Computed values

Within GGA-PBE, Li2MnTa3O8 (R3m) is found to have a volume of 11.7 Å³/atom. Within r²SCAN, C15 Laves phase BaPd2 (Fd-3m) (+0.8% biaxial strain in the (001) plane) is found to have a volume of 21.6 Å³/atom. Within GGA-PBEsol, CSi3 (P3m1) is found to have a volume of 14.6 Å³/atom. Zn2SnS2Se (Imm2) was studied in DFT-LDA, where its volume equals 18.7 Å³/atom. Within GGA-PBEsol, Mg3PdCo8 (P-4m2) is found to have a volume of 12.5 Å³/atom. Within MACE-MPA-0 (machine-learned potential), CaCdFe5Zn5 (P3m1) is found to have a volume of 15.8 Å³/atom. Within MACE-MPA-0 (machine-learned potential), IrAl (P3m1) (-3% biaxial strain in the (0001) plane) is found to have a volume of 13.9 Å³/atom. B2 PdCu (at 6 GPa) was studied in r²SCAN, where its volume equals 12.9 Å³/atom. In experiments on PdCu (Pm-3m) at ambient pressure, the volume is 13.34 Å³/atom (diffraction).